Simulation summary

We ran r2SCAN on a manganese-for-tantalum substitution in Hf2TaAu (space group P4/mmm, No. 123) (substituted fraction x = 1/8) and found that its lattice parameter a is 3.356 Å and its lattice constant c is 6.856 Å.
When Cs2MgBr3Cl (space group Immm, No. 71) is calculated with r2SCAN, the modulus of rigidity (Hill average) is 7.67 GPa, the isotropic Young's modulus in the Voigt–Reuss–Hill (VRH) scheme is 20.22 GPa, the energy of mixing ΔE_mix (reference states: Cs2MgCl4 and Cs2MgBr4, both in space group I4/mmm) is -4.728 meV atom⁻¹, the polycrystalline Poisson's ratio ν (Hill average) is 0.318, the longitudinal wave speed c_L in a polycrystal is 2.752 km/s and the isotropic aggregate V_S is 1.423 km/s.
When Ge substituting for Si in Ti4AuSiN2 (space group P-6m2) (1 in 4) is calculated with r2SCAN, the lattice parameter a is 3.015 Å, the lattice constant c is 13.12 Å, the mean distance between the dopant and its 12 nearest neighbours is 2.846 Å and the lattice volume change on a per-atom basis is 0.451 %.
We ran r2SCAN on K2AuI3Br2 (space group P-1, No. 2) (remark: doubtful) and found that its conduction-band effective mass is 0.13 m0.
We ran SevenNet-0 (machine-learned potential) on a neutral phosphorus monovacancy (site 2 of 2) in KNaMg2P2 (space group P4mm, No. 99) (24-atom cell, μ_i = μ_i(pure element)) and found that its defect formation energy is 2.75 eV.
We ran mBEEF on MnAl (manganese aluminum) (space group P4/mmm, No. 123) and found that its DOS near E_F (about ±0.2 eV) is 0.488 states/eV per atom, its ⟨v_F⟩ is 4.964 10⁵ m/s, its spin polarization P close to the Fermi level is -47.20 % and its largest atomic spin magnetic moment is 2.636 Bohr magnetons. In the lab, MnAl (τ, P4/mmm) shows an ordered moment of 1.94 μB (for Mn).
We ran HSE06 on Pb4SSe2Te (space group P4/mmm) and found that its calculated max. energy gap near E_F is 0.516 eV and its calculated occupied-unoccupied gap is 0.516 eV.
When a neutral rhodium monovacancy in ScRh3B4 (space group P63/m, No. 176) (32-atom supercell) is calculated with LDA, the DOS near E_F (about ±0.4 eV) is 0.251 states/eV per atom.
When the (010) face of TiPdSi (space group Pnma, No. 62) (5.6 Å thick film) is calculated with HSE06 (remark: doubtful: it includes the strain energy of another functional's geometry), the surface energy per unit area is 2.39 J/m².
When Mo2WMn6Si3 (space group C2/m, No. 12) is calculated with PET-OMat-S (machine-learned potential), the B_0 is 261 GPa.
We ran PBEsol on Au2AsPO8 (space group C2, No. 5) and found that its orientationally averaged effective hole mass (harmonic average) is 2.303 m0, its modulus of rigidity (Hill average) is 14.78 GPa, its isotropic Young's modulus in the Voigt–Reuss–Hill (VRH) scheme is 37.66 GPa, its Γ-point frequency of the computational cell's topmost phonon branch is 1007 cm^-1, its energy of mixing ΔE_mix (reference states: AuPO4 and AuAsO4, both in space group C2/c) is 4.889 meV atom⁻¹ and its polycrystalline Poisson's ratio ν (Hill average) is 0.274.
When In3Ga3Al2Sb8 (space group Cm, No. 8) is calculated with HSE06, the calculated max. energy gap near E_F is 0.411 eV and the calculated occupied-unoccupied gap is 0.411 eV.
We ran PBEsol on a neutral sulfur-on-copper antisite in Cu3PS4 (copper thiophosphate) (space group P-43m, No. 215) (32-atom supercell) and found that its DOS near E_F (about ±0.4 eV) is 0.281 states/eV per atom.
We ran PBEsol on BaMgIn3Ga (space group P3m1) and found that its DOS near E_F (about ±0.4 eV) is 0.501 states/eV per atom and its energy of mixing ΔE_mix (reference states: BaMgGa4 and BaMgIn4, both in space group P6/mmm) is 15.89 meV atom⁻¹.
We ran LDA on a neutral sulfur monovacancy (site 8 of 8) in MgCd4Zn3S8 (space group Cm, No. 8) (32-atom cell, μ_i = μ_i(pure element)) (remark: doubtful: it includes the strain energy of another functional's geometry) and found that its defect formation energy is 3.24 eV.
We ran HISS+SOC on the (001) face of wolframite-type gallium niobate (12.4 Å thick film) (remark: doubtful: it includes the strain energy of another functional's geometry) and found that its surface energy per unit area is 1.46 J/m².
We ran PBEsol on the (110) face of Rh5CoAl4 (space group P4/mmm, No. 123) (8.3 Å thick film) and found that its work function φ is 4.85 eV.
When CoPt5 (space group P-62m, No. 189) is calculated with PBEsol+DMFT, the largest lasting magnetic moment of any d shell in the paramagnetic regime is 1.719 Bohr magnetons, the max. d-shell μ_inst is 1.970 Bohr magnetons and the ratio of the quasiparticle effective mass to the band mass is 2.066.
When a phosphorus-for-selenium substitution (site 2 of 4) in Pb7Se4Te3 (space group Cm, No. 8) (substituted fraction x = 1/12) is calculated with r2SCAN (remark: doubtful: it includes the strain energy of another functional's geometry), the ΔE_sub is 2.01 eV.
We ran HISS on a cesium-for-barium substitution (site 1 of 2) in Ba3InSb2O9 (space group P-3m1, No. 164) (dopant: Cs, 16.7%) and found that its DOS near E_F (about ±0.4 eV) is 0.031 states/eV per atom.
When a (11-20) slab of YCuP (with a thickness of about 8 Å, orientation given in the ordered crystal's own axes) is calculated with HISS, the calculated E_g is 0.00 eV.
When Ir7NiSn3Ge (space group Cm, No. 8) is calculated with SevenNet-l3i5 (machine-learned potential), the isotropic aggregate V_S is 1.676 km/s and the Debye temperature from elastic constants is 224.6 K.
When the (10-10) surface of Sc4CoPd2Zn (space group R-3m) (5.3 Å film) is calculated with HSE06 (remark: doubtful: it includes the strain energy of another functional's geometry), the surface energy per unit area is 1.49 J/m².
When tetragonal perovskite SRO (space group I4/mcm, No. 140) is calculated with r2SCAN, the DOS near E_F (about ±0.4 eV) is 0.284 states/eV per atom, the spin polarization P close to the Fermi level is -78.21 % and the largest atomic spin magnetic moment is 1.249 Bohr magnetons. As measured, SrRuO3 (Pnma) has an ordered moment of 1.4 μB (for Ru, neutron powder diffraction).
When the (100) face of TiSiO4 (titanium orthosilicate) (space group P-421m, No. 113) (6.6 Å thick film) is calculated with HSE06, the calculated E_g is 4.01 eV.
We ran r2SCAN on the (001) face of SnO2 (tin dioxide) (space group Pnma, No. 62) (16.9 Å thick film) and found that its valence band maximum below the vacuum level is 8.41 eV. Experiment gives SnO2 (P42/mnm) an ionisation energy of 8.6 eV.
We ran PBEsol on SrGeH6 (space group R-3m, No. 166) and found that its volume per atom is 9.9 Å³ per atom.
When W substituting for Sc (12-fold site) in Sc4O (space group Pm-3m) (1 in 32) is calculated with LDA (remark: doubtful: it includes the strain energy of another functional's geometry), the ΔE_sub is 0.23 eV.
When a neutral barium monovacancy (site 1 of 2) in Ba3CaSn2O9 (space group P-3m1, No. 164) (30-atom supercell) is calculated with PBEsol, the DOS near E_F (about ±0.4 eV) is 0.958 states/eV per atom.
When AlGa3NPAs2 (space group Cm, No. 8) is calculated with PBEsol, the formation energy from the elements is -0.36 eV per atom.
We ran HSE06 on a neutral lanthanum monovacancy (next to 16 Al) in La2AgAl7 (space group P4mm, No. 99) (40-atom supercell) and found that its DOS near E_F (about ±0.4 eV) is 0.260 states/eV per atom.
When a bismuth-for-rhenium substitution in a sheet of ReOF2 (substituted fraction x = 1/8) is calculated with HSE06 (remark: doubtful), the calculated max. energy gap near E_F is 0.887 eV.